In the lab, bulk GaSe (P63/mmc) shows a smallest direct gap of 1.97 eV (powder, diffuse reflectance). A sheet of beta-GaSe (P63/mmc) (1 layer) was studied in DFT-LDA, where its computed minimum direct energy gap equals 1.990 eV.

Within Stillinger-Weber (force field), Zn8Se3STe4 (No. 119) is found to have a polycrystalline shear wave velocity of 2.457 km s⁻¹ and a ΘD (elastic) of 279.2 K.

CsKH6SnO6 (No. 146) was studied in MACE-MPA-0 (machine-learned potential), where its ΔHf equals -1.48 eV/atom.

TaVO5(010) (No. 11) (film 9.3 angstroms in thickness) was studied in GGA-PBEsol, where its computed minimum direct energy gap equals 1.097 eV.

The (100) surface of GaAl2As3 (I-4m2) (6.1 Å film) was studied in HSE06@PBE, where its electron affinity (EA) equals 4.69 eV.

Within r2SCAN+rVV10, Zn replacing Al in In2AlGaAs3Sb (No. 6) (sublattice concentration 1/4) (remark: doubtful: it includes the strain energy of another functional's geometry) is found to have a substitution energy of 0.63 eV.

A (001)-oriented film of LaC2 (thickness ~13 Å, I replacing the outermost C atoms) was studied in r²SCAN, where its E_vac − EF equals 2.79 eV.

Within MACE-MPA-0 (machine-learned potential), a neutral Si-on-Ni antisite (site 1 of 3) in PtNi3Ge2Si2 (No. 6) (32-site supercell, all Δμ = 0 relative to the elemental phases) is found to have a defect formation energy of 2.22 eV.

Ti substituting for Ta in TaNbCN (P3m1) (1 in 9) was studied in GGA-PBE, where its a-axis lattice constant equals 3.034 angstrom, its lattice parameter c equals 5.478 angstrom, its average bond length at the dopant site (6 nearest neighbors) equals 2.220 angstrom and its per-atom volume change ΔV/V0 equals -0.452 %.

Within MACE-MPA-0 (machine-learned potential), BaSrHfTiO6 (F-43m) (remark: doubtful: the cell and its end members may not have kept one structure) is found to have an alloy formation enthalpy from the I4mm parent compounds BaSrTi2O6 and BaSrHf2O6 of 5.391 meV per atom.

Within GGA-PBE, the (11-20) surface of CdZnO2 (P3m1) (5.2 Å film) is found to have an electron affinity (EA) of 4.66 eV.

Within r²SCAN, In2Bi(11-20) (No. 187) (film 10.9 angstroms in thickness) is found to have an E_vac − EF of 4.08 eV.